formula; symmetry; system; method; result; experimental value
ordered Mg₀.₅Hg₀.₂₅Zn₀.₂₅Te; C2; -; PBE; calculated bandgap energy 1.12 eV; -
3R-MoTe₂; R3m; free-standing 2D crystal, 2 layers; HSE06@PBE; calculated smallest direct gap 1.506 eV; bulk MoTe2 (P63/mmc): smallest direct gap = 1.06 eV (spectroscopic ellipsometry)